First-principles data

Q: What does r2SCANh give for SrZn15SeS15 (Pc)?
A: The theoretical band-gap energy is 3.16 eV.

Task: estimate the DFT (r2SCAN) result for Al2 Ge2 O7 (P2_1/c, #14).
Answer: theoretical band-gap energy 3.95 eV

Task: estimate the DFT (r2SCAN) result for Cu1 S2 (Pbcn, #60).
Answer: theoretical band-gap energy 0.00 eV
Experimentally, Cu1 S2 (Pa-3) has a band gap of 0 eV (a metal, no gap).

Task: estimate the DFT (PBEsol) result for Sc3C2 (Fddd).
Answer: theoretical band-gap energy 0.00 eV

Q: What does DFT (r2SCAN) give for Er20 Pt54 Rh1 Ru5 (I4, #79) (remark: 4f levels left out)?
A: The theoretical band-gap energy is 0.00 eV.

Task: estimate the HSEsol result for Al2 Pb1 S2 Se2 (Cccm, #66).
Answer: theoretical band-gap energy 2.96 eV

Task: estimate the hybrid DFT (HSE06) result for Bi(HSeO3)(SeO3) (Cmc21).
Answer: theoretical band-gap energy 5.12 eV

Q: What does hybrid DFT (HSE06) give for Ca2 F1 Mg1 O5 Ta1 (Pc, #7)?
A: The theoretical band-gap energy is 6.29 eV.

Task: estimate the hybrid DFT (HSE06) result for As6 Bi16 Gd1 Te18 Y1 (P1, #1).
Answer: theoretical band-gap energy 0.52 eV

Task: estimate the DFT (r2SCAN) result for Sr23O22(O2)2 (P4mm).
Answer: theoretical band-gap energy 0.13 eV

Task: estimate the hybrid DFT (HSE06) result for ordered Sn0.5Ge0.5Te (R3m, #160).
Answer: theoretical band-gap energy 0.58 eV

Q: What does HSEsol give for Cu2 Sc1 Te4 Y1 (P2/m, #10) (without spin polarization)?
A: The theoretical band-gap energy is 0.73 eV.

Q: What does revTPSS give for As6 Mg4 Rh7 (Im-3m, #229)?
A: The theoretical band-gap energy is 0.00 eV.

Task: estimate the DD-r2SCANH with spin-orbit coupling result for Ac2 S3 (Pnma, #62).
Answer: theoretical band-gap energy 2.55 eV

Task: estimate the hybrid DFT (HSE06) result for Sr16Ti15PoO48 (R-3).
Answer: theoretical band-gap energy 2.47 eV

Q: What does hybrid DFT (HSE06) give for Fe2 Mn2 Si2 Ti1 W1 (I-42d, #122)?
A: The theoretical band-gap energy is 0.69 eV.

Task: estimate the r2SCAN+rVV10 result for Cs1 S3 Se3 (P-1, #2).
Answer: theoretical band-gap energy 1.42 eV

Task: estimate the hybrid DFT (HSE06) result for Bi2O3 (Pnma).
Answer: theoretical band-gap energy 3.72 eV
In the lab, Bi2O3 (β) shows a band gap of 2.75 eV (powder, particles about 150 nm).

Task: estimate the hybrid DFT (HSE06) result for Ca4As2Se (I-42d).
Answer: theoretical band-gap energy 2.40 eV

Task: estimate the hybrid DFT (HSE06) result for Ba4 O6 Tc1 (P4/mmm, #123).
Answer: theoretical band-gap energy 2.42 eV

Task: estimate the hybrid DFT (HSE06) result for ordered GaSb0.75As0.25 (P6_3mc, #186).
Answer: theoretical band-gap energy 0.73 eV
Measurements on GaSb0.75As0.25 (alloy, F-43m) find a band gap of 0.68 eV (polycrystal, 300 K, optical).

Task: estimate the hybrid DFT (HSE06) result for Ba7 Cu8 O48 Pd1 Si16 (P1, #1).
Answer: theoretical band-gap energy 3.30 eV

Q: What does DFT (r2SCAN) give for Al1 Ni1 Sc1 (Pnma, #62)?
A: The theoretical band-gap energy is 0.00 eV.

Q: What does r2SCANh give for Cu15 Li1 Pb1 S32 Sn8 Zn7 (P1, #1)?
A: The theoretical band-gap energy is 1.18 eV.